Computed values

Compound & Space group & System & Method & Remark & Result & measured \\
\hline
Hg$_{3}$Se$_{2}$Te & C2, monoclinic & - & PET-OMat-S+D3(BJ) (machine-learned potential) & without LO-TO splitting & highest-frequency Γ mode without LO–TO splitting 209 cm-1 & - \\
CsK$_{2}$ScP$_{2}$O$_{8}$ & P$\bar{3}$m1, trigonal & - & SevenNet-l3i5 (machine-learned potential) & without LO-TO splitting & highest-frequency Γ mode without LO–TO splitting 1101 cm-1 & - \\
Y3O & P6322 & on the lattice of Sc3O & PBEsol & - & electron-phonon resistivity at 300 K 71.9 μΩ cm & - \\
Ti$_{6}$PdIn & Pm$\bar{3}$, cubic & - & PET-OMAD-S (machine-learned potential) & - & Hill-averaged shear modulus G$_{H}$ 52.78 GPa; VRH-averaged elastic modulus E 138.3 GPa; elastic modulus C$_{11}$ 204.5 GPa; elastic modulus C$_{12}$ 79.90 GPa; elastic modulus C$_{44}$ 47.25 GPa; polycrystalline Poisson's ratio ν (Hill average) 0.310 & - \\
Ni$_{2}$CuAl & P4/mmm, tetragonal & - & EAM (force field) & doubtful: it relaxed to a cell whose proportions differ from the given one's by over 8% & compression modulus 65 GPa & - \\
Cd₄Hg₂TeSSe₄ & Cm, monoclinic & - & PBEsol & - & compression modulus 50 GPa & - \\
barium magnesium fluoride & Cmcm, orthorhombic & - & RS-DDH & - & calculated bandgap energy 12.02 eV & BaMgF4 (Cmc21): optical gap = 9.5 eV (absorption onset from transmission and excitation spectra) \\
AlBP2 & P-4m2 & - & r²SCAN+D3(BJ)-ATM & - & atomic volume 15.7 Å³/atom & - \\